Computed values

alpha-magnesium sesquicarbide, -3.6% biaxial strain in the (001) plane by LDA => volume 11.7 Å³/atom
ilmenite-type ZnGeO3 (R-3), +3% biaxial strain in the (11-20) plane by PBEsol => calculated band gap 2.09 eV
tetragonal Ag2GaAlO4 (No. 82) by r2SCAN => lattice constant a 5.043 Å, lattice constant c 8.233 Å, density 5.972 g/cm³, mean distance to the nearest neighbour 1.929 Å, mean distance from Ag to its 4 nearest neighbours 2.390 Å
Fe5Ge (Cmmm) by r2SCAN => lattice constant a 3.951 Å, lattice constant b 11.75 Å, lattice constant c 3.133 Å, density 8.036 g/cm³, mean distance to the nearest neighbour 2.496 Å
orthorhombic Pb3SnS4 (No. 38), +1.6% biaxial strain in the (001) plane by rVV10 => lowest optical phonon at the zone centre (negative if imaginary) -64.06 cm⁻¹
Ag4Cu4BiSb3 (P-43m) by r2SCAN => density 8.775 g/cm³, mean distance to the nearest neighbour 2.663 Å, lattice constant a 6.201 Å, mean distance from Sb to its 4 nearest neighbours 2.663 Å, mean distance from Bi to its 4 nearest neighbours 2.753 Å
tetragonal Li3AgI4 (No. 121) by r2SCAN+SOC => hole mass (harmonic mean over directions) 0.780 m_e
tetragonal HfZr2SiO8 (No. 121), at 5 GPa by CAM-B3LYP => calculated smallest direct gap 9.560 eV
orthorhombic TaC (tantalum monocarbide) (No. 63) by PBEsol => volume 12.0 Å³/atom [measured: TaC (Fm-3m): volume 11.04 Å³/atom (diffraction)]
orthorhombic Fe4BiAs (No. 74) by PET-OMat-S (machine-learned potential) => lowest optical phonon at the zone centre (negative if imaginary) 56.15 cm⁻¹
15R-SiC (R3m), +1.6% uniaxial strain along [11-20] by HSE06 (remark: without LO-TO splitting) => highest zone-center phonon 954 cm-1 [measured: unstrained SiC (15R, R3m): highest zone-centre phonon 965 cm⁻¹ (Raman)]
tetragonal CaLaIr (No. 107), on the lattice of CaLaNi by PBEsol => resistivity at 300 K 32.0 μΩ cm
tetragonal Ag4TiTe4 (No. 121) by r2SCAN => calculated band gap 1.14 eV
cubic RbKNaBi (No. 216) by LDA => lowest optical phonon at the zone centre (negative if imaginary) 61.32 cm⁻¹
Y2SbTe (R-3m) by HSE06 (remark: without LO-TO splitting) => highest zone-center phonon 181 cm-1
orthorhombic TaHfSi (No. 69), on the lattice of TaNbSi by r2SCAN => calculated band gap 0.00 eV